| formula | space group | system | method | remark | result | observed |
|---|---|---|---|---|---|---|
| Ba2HgO2Br2 | #12 | - | HSE06 hybrid DFT | - | calculated direct gap Eg,dir 5.116 eV | - |
| copper monoxide | #131 | -1.6% [100] uniaxial strain | r2SCAN meta-GGA | - | cell volume per atom 10.6 Å^3/atom | unstrained CuO (C2/c): volume = 10.13 Å³/atom (diffraction) |
| Cs2PbSb2 | #72 | - | vdW-DF-C09 | - | cell volume per atom 46.7 Å^3/atom | - |
| ordered Ti3W0.5Mo0.5C2 | #160 | - | SevenNet-l3i5 (machine-learned potential) | without LO-TO splitting | highest optical phonon frequency at Γ 676 cm^-1 | - |